Computed values

[DFT-PBEsol] AlB2-type tantalum diboride in P6/mmm, no. 191: mean density of states in a window of roughly ±0.2 eV centred on EF = 0.333 states/eV per atom, Fermi velocity averaged over the Fermi surface = 8.816 10⁵ m/s, VRH shear modulus G = 214.8 GPa, polycrystalline Young's modulus (Hill) = 526.5 GPa, second-order elastic constant C11 = 631.3 GPa, second-order elastic constant C12 = 149.5 GPa; vs experimental value: shear modulus 228 GPa (powder), Young's modulus 551 GPa (powder)
[DFT-r2SCAN] D022 TiAl3 in I4/mmm: mean density of states in a window of roughly ±0.2 eV centred on EF = 0.404 states/eV per atom, Fermi velocity averaged over the Fermi surface = 4.999 10⁵ m/s, VRH shear modulus G = 96.87 GPa, polycrystalline Young's modulus (Hill) = 227.1 GPa, second-order elastic constant C11 = 209.4 GPa, second-order elastic constant C12 = 92.35 GPa; vs experimental value: shear modulus 93 GPa (tI8, polycrystal, average of single-crystal constants), Young's modulus 220 GPa (nanoindentation), C11 217.7 GPa (tetragonal, single crystal), C12 57.7 GPa (tetragonal, single crystal)
[WC] nickel monoboride in Cmcm, no. 63, -1.6% biaxial strain in the (100) plane: mean density of states in a window of roughly ±0.2 eV centred on EF = 0.290 states/eV per atom, Fermi velocity averaged over the Fermi surface = 4.423 10⁵ m/s
[DFT-PBEsol] A15 IrV3: mean density of states in a window of roughly ±0.2 eV centred on EF = 0.718 states/eV per atom, VRH shear modulus G = 132.0 GPa, polycrystalline Young's modulus (Hill) = 338.8 GPa, second-order elastic constant C11 = 486.5 GPa, second-order elastic constant C12 = 148.1 GPa, second-order elastic constant C44 = 111.7 GPa